Calculated properties

optB86b-vdW gives VMoSe3S (space group P3m1) (on the lattice of WMoSe3S) a total magnetic moment per atom of 0.1 μB/atom.

DFT-PBEsol predicts that CrLaGe3 (space group P6_3/mmc) (magnetic ordering: ferromagnetic) has a total magnetic moment per atom of 0.3 μB/atom. In experiments on CrLaGe3 (hexagonal, P63/mmc), the saturation moment per atom is 0.25 μB.

PBE+U gives EuB2O4 (space group Pbcn) a total magnetic moment per atom of 1.0 μB/atom.

DFT-PBEsol gives Ni3Co3Li2C2 (space group P-4m2) a total magnetic moment per atom of 0.1 μB/atom.